First-principles data

At the rev-vdW-DF2 level, Th3P4-type La3Se4 shows a longitudinal speed of sound of 4.09 km/s, a transverse speed of sound of 2.14 km/s and a Debye temperature of 240 K. In experiments on it, the Debye temperature is 201 K (calorimetric, low-temperature heat capacity).
According to r2SCAN with independent particles and HSE06's gap, where absorption reaches 1 per μm, K3SmGa3B12S12I in P6_322 (r2SCAN-optimized structure) (remark: 4f levels left out) has a computed optical gap of 3.58 eV. Experimentally, it has an optical gap of 2.35 eV (diffuse reflectance).
At the vdW-DF2 level, Mn15Si26 in I-42d shows a volume of 13 Å³/atom. Measurements on Mn15Si26 (I-42d) find a volume of 12.18 Å³/atom (diffraction).
At the rVV10 level, hexagonal Sc3In in P6_3/mmc shows a longitudinal speed of sound of 5.12 km/s, a transverse speed of sound of 2.95 km/s and a Debye temperature of 342 K. Measurements on it find a Debye temperature of 343 K (from elastic constants, sound velocity).
According to HSE06, corrected for spin-orbit coupling, γ-tritin tetranitride has an energy of formation of 0.2 eV/atom.
At the BEEF-vdW level, GdPdBi in F-43m shows an elastic constant C33 of 107 GPa, an elastic constant C44 of 32.2 GPa and an elastic constant C66 of 32.2 GPa.
At the DFT-LDA level, C-type lutetium sesquioxide shows an elastic constant C33 of 258 GPa, an elastic constant C44 of 85.0 GPa and an elastic constant C66 of 85.0 GPa.
According to BEEF-vdW, orthorhombic europic fluoride has a spin moment of Eu of 5.96 μB.
According to revPBE, tetragonal dimanganese boride has a volume of 9 Å³/atom. As measured, Mn2B (I4/mcm) has a volume of 9.29 Å³/atom (diffraction).
According to r2SCAN-L, chalcopyrite ZnGeAs2 in I-42d has a volume of 23 Å³/atom. In the lab, ZnGeAs2 (I-42d) shows a volume of 22.40 Å³/atom (diffraction).
According to RPA, GaF3 (gallium(III) fluoride) in R-3c (r2SCAN-optimized structure) has a cohesive energy of 4.04 eV per atom. In the lab, it shows a cohesive energy of 4.35 eV per atom (heats of formation).
At the MS2 level, MgCu2-type ZrFe2 shows a spin moment of Zr of 0.43 μB and a spin moment of Fe of 1.94 μB. Experiment gives it an ordered moment of -0.32 μB (single crystal, for Zr, 4.2 K, polarized and unpolarized neutron diffraction) and an ordered moment of 2.11 μB (single crystal, for Fe, 4.2 K, polarized and unpolarized neutron diffraction).